{"compound": "ZrWS3Se", "space_group": "P3m1", "method": "rev-vdW-DF2", "length of lattice vector a [Å]": 3.375, "lattice constant c [Å]": 12.52}
{"compound": "HfSeTe", "system": "sheet", "method": "DFT-PBEsol", "length of lattice vector a [Å]": 3.798, "height difference Δz between the highest and lowest atoms [Å]": 3.338}
{"compound": "A15 Nb3Sn", "space_group": "Pm-3n", "experimental value": "a = 5.3 Å (powder, Debye-Scherrer X-ray diffraction)", "method": "DFT-PBEsol", "length of lattice vector a [Å]": 5.259}
{"compound": "rock salt PbSe", "experimental value": "a = 6.147 Å (300 K), density 8.3 g/cm³ (rock salt, 300 K)", "method": "DFT-PBE", "length of lattice vector a [Å]": 6.222, "D_calc [g/cm^3]": 7.893, "average nearest-neighbour interatomic distance [Å]": 3.111, "mean nearest-neighbour (NN) distance of selenium for a coordination number of 6 [Å]": 3.111}
{"compound": "Hf5TiC6", "space_group": "C2/m", "method": "DFT-PBEsol", "length of lattice vector a [Å]": 10.70, "unit cell dimension b [Å]": 3.229, "lattice constant c [Å]": 9.126, "D_calc [g/cm^3]": 11.79, "average nearest-neighbour interatomic distance [Å]": 2.258, "β angle of the conventional unit cell [degrees]": 115.3}
{"compound": "Sb2Se2Te", "space_group": "R3m", "system": "phosphorus-on-tellurium substitution (P_{Te}), sublattice concentration 1/7", "method": "r2SCAN+D3(BJ)", "length of lattice vector a [Å]": 4.074, "lattice constant c [Å]": 29.53, "doped-site bond distance d_avg, averaged over the 3 nearest neighbours [Å]": 2.607, "atomic volume change ΔΩ/Ω_0 [%]": -1.752}
{"compound": "CuPt-ordered InGaAs2", "space_group": "R3m", "method": "DFT-PBE", "length of lattice vector a [Å]": 4.221, "lattice constant c [Å]": 20.73, "D_calc [g/cm^3]": 5.208, "average nearest-neighbour interatomic distance [Å]": 2.537, "shortest nearest-neighbor distance [Å]": 2.484}
{"compound": "ZrN", "space_group": "P63/mmc", "system": "boron-on-nitrogen substitution (B_{N}), (0001)-oriented, in-plane biaxial strain of +0.8%, 1 of 18 sites doped", "method": "DFT-PBEsol", "length of lattice vector a [Å]": 3.190, "lattice constant c [Å]": 5.439, "doped-site bond distance d_avg, averaged over the 6 nearest neighbours [Å]": 2.317, "atomic volume change ΔΩ/Ω_0 [%]": 0.350}
{"compound": "Ca2MgPdZn", "space_group": "Imm2", "method": "DFT-PBEsol", "length of lattice vector a [Å]": 4.354, "unit cell dimension b [Å]": 8.883, "lattice constant c [Å]": 6.012, "D_calc [g/cm^3]": 3.946, "average nearest-neighbour interatomic distance [Å]": 2.817, "shortest nearest-neighbor distance [Å]": 2.577}
{"compound": "Sn3S2Se4", "space_group": "P3m1", "system": "chlorine-on-sulfur substitution (Cl_{S}) (site 2 of 2), doped with 12.5% chlorine", "method": "PBE+D3(BJ)", "length of lattice vector a [Å]": 3.795, "lattice constant c [Å]": 18.00, "doped-site bond distance d_avg, averaged over the 3 nearest neighbours [Å]": 2.799, "atomic volume change ΔΩ/Ω_0 [%]": 1.622}
{"compound": "Hf3ZnN", "space_group": "Cmcm", "method": "DFT-r2SCAN", "length of lattice vector a [Å]": 3.314, "unit cell dimension b [Å]": 11.22, "lattice constant c [Å]": 8.769}
{"compound": "SnHfS2Se2", "space_group": "P3m1", "method": "PBE+D3(BJ)", "length of lattice vector a [Å]": 3.705, "lattice constant c [Å]": 11.98, "D_calc [g/cm^3]": 6.054, "average nearest-neighbour interatomic distance [Å]": 2.610, "mean nearest-neighbour (NN) distance of selenium for a coordination number of 3 [Å]": 2.685}